Computed values

Q: What does PBE give for CuInSSe (space group Cc)?
A: The unit-cell edge length a is 8.091 Å, the b is 8.098 Å, the c is 7.034 Å, the theoretical density is 5.097 g/cc, the ⟨dNN⟩ is 2.406 Å and the conventional unit-cell parameter β is 125.1 degrees.

When NbGa3 (I4/mmm) is measured, a = 3.793, c = 8.705 Å (293 K, X-ray diffraction).
Q: What does PBE give for NbGa3 (space group I4/mmm)?
A: The unit-cell edge length a is 3.827 Å, the c is 8.799 Å, the theoretical density is 7.784 g/cc, the ⟨dNN⟩ is 2.706 Å and the shortest nearest-neighbor distance is 2.706 Å.

Measurements on GaV4S8 (F-43m) find a = 9.661 Å (300 K, X-ray powder diffraction).
Q: What does PBE give for lacunar spinel GaV4S8 (space group F-43m)?
A: The unit-cell edge length a is 9.752 Å, the theoretical density is 3.796 g/cc, the ⟨dNN⟩ is 2.313 Å and the shortest nearest-neighbor distance is 2.311 Å.

Q: What does PBE give for ordered PbS0.5Se0.5 (space group R-3m)?
A: The unit-cell edge length a is 4.316 Å, the c is 21.14 Å, the theoretical density is 7.675 g/cc, the ⟨dNN⟩ is 3.033 Å and the shortest nearest-neighbor distance is 3.013 Å.

In the lab, Mn2CeGe2 (I4/mmm) shows a = 4.135, c = 10.928 Å (ThCr2Si2 type, powder, X-ray diffraction).
Task: estimate the PBEsol result for Mn2CeGe2 (space group I4/mmm).
Answer: unit-cell edge length a 3.936 Å and c 10.67 Å

Task: estimate the PBE result for Pd4SrBaAs4 (space group C2/m).
Answer: unit-cell edge length a 11.35 Å, b 4.487 Å and c 9.006 Å

Experimentally, GaAs (P63mc) has a = 3.989, c = 6.564 Å (powder). Experimentally, GaAs (F-43m) has a density of 5.3165 g/cm³ (300 K).
Task: estimate the PBEsol result for wurtzite GaAs (space group P63mc).
Answer: unit-cell edge length a 3.991 Å, c 6.580 Å, theoretical density 5.292 g/cc, ⟨dNN⟩ 2.449 Å and As–neighbour distance averaged over the 4 closest atoms 2.452 Å

Q: What does r2SCAN give for Sn2Si3Ge5 (space group C2)?
A: The unit-cell edge length a is 12.85 Å, the b is 5.770 Å, the c is 9.087 Å and the conventional unit-cell parameter β is 134.7 degrees.